DFT results

## InGaZnO4 (space group R3m), +2% uniaxial strain along [11-20]
DFT-PBEsol results
electron band mass: 0.19 mₑ
measured: unstrained InGaZnO4 (R-3m): electron mass = 0.2 m_e (Seebeck coefficient against carrier density)

## Sr2ZrTiO6 (space group Amm2)
DFT-PBE results
electron band mass: 0.70 mₑ

## Hf3Ge3N8 (space group P-6)
r²SCAN+rVV10 results
electron band mass: 0.32 mₑ

## Li<sub>2</sub>TaSbO<sub>6</sub> (space group R3)
vdW-DF results
electron band mass: 0.69 mₑ

## YAlBN3 (space group P3m1)
DFT-PBE results
electron band mass: 0.34 mₑ

## AlNbO<sub>4</sub> (space group P-4m2)
vdW-DF results
remark: doubtful
electron band mass: 0.77 mₑ

## NaLaTi<sub>2</sub>O<sub>6</sub> (space group I-42m)
RPBE results
remark: doubtful
electron band mass: 0.75 mₑ

## ordered Ga<sub>0.5</sub>Al<sub>0.5</sub>N (space group P3m1), +1% uniaxial deformation along [1-100]
PBEsol+D3 results
electron band mass: 0.23 mₑ

## SrSeO<sub>4</sub> (space group F-43m), using the BaSeO<sub>4</sub> cell parameters
DFT-PBE results
electron band mass: 0.43 mₑ

## ordered CsSn<sub>0.5</sub>Ge<sub>0.5</sub>Br<sub>3</sub> (space group P4/m)
WC results
electron band mass: 0.10 mₑ

## BaSrTi2O6 (space group P4mm)
revPBE results
electron band mass: 0.59 mₑ

## BaPbHf<sub>2</sub>O<sub>6</sub> (space group P4/mmm)
DFT-PBEsol results
remark: doubtful
electron band mass: 0.84 mₑ

## rutile TiO2 (space group P42/mnm), -0.75% biaxial strain in the (001) plane
DFT (r2SCAN) results
remark: doubtful
electron band mass: 0.88 mₑ
measured: unstrained TiO2 (anatase, I41/amd): electron mass = 1 m_e (approximate)

## B1 LiCl, under 1.5 GPa pressure
DFT (LDA) results
electron band mass: 0.41 mₑ

## Pb<sub>3</sub>Ti<sub>2</sub>O<sub>7</sub> (space group I4/mmm), using the Pb<sub>3</sub>Zr<sub>2</sub>O<sub>7</sub> cell parameters
DFT-PBEsol results
electron band mass: 0.83 mₑ

## PbWO<sub>5</sub> (space group Pm), using the HfWO<sub>5</sub> cell parameters
DFT (r2SCAN) results
electron band mass: 0.50 mₑ

## ordered PbS<sub>0.25</sub>Se<sub>0.5</sub>Te<sub>0.25</sub> (space group Cm), under biaxial strain of +1.5% in the (100) plane, other dimensions fixed
DFT-PBEsol results
electron band mass: 0.12 mₑ

## A-type Y2O3 (space group P-3m1), -0.5% biaxial strain in the (0001) plane
DFT-PBE results
electron band mass: 0.79 mₑ

## AlGa3N4 (space group P3m1), -0.75% uniaxial strain along [11-20]
DFT-PBE results
electron band mass: 0.21 mₑ

## BiOBr (space group Pnma)
rVV10 results
electron band mass: 0.59 mₑ

## ordered Sn<sub>0.5</sub>Ge<sub>0.25</sub>Si<sub>0.25</sub>O<sub>2</sub> (space group C2), biaxially strained by -1% in the (001) plane
DFT-PBEsol results
electron band mass: 0.45 mₑ

## ScNbO4 (space group P21)
DFT-PBE results
remark: doubtful
electron band mass: 2.61 mₑ

## ordered In<sub>0.5</sub>Ga<sub>0.25</sub>Al<sub>0.25</sub>P (space group P-4m2), under biaxial strain of +1% in the (001) plane, other dimensions fixed
DFT (r2SCAN) results
electron band mass: 0.14 mₑ

## ordered Cd<sub>0.75</sub>Zn<sub>0.25</sub>Te (space group Cm), under biaxial strain of +3% in the (001) plane, other dimensions fixed
DFT (LDA) results
electron band mass: 0.05 mₑ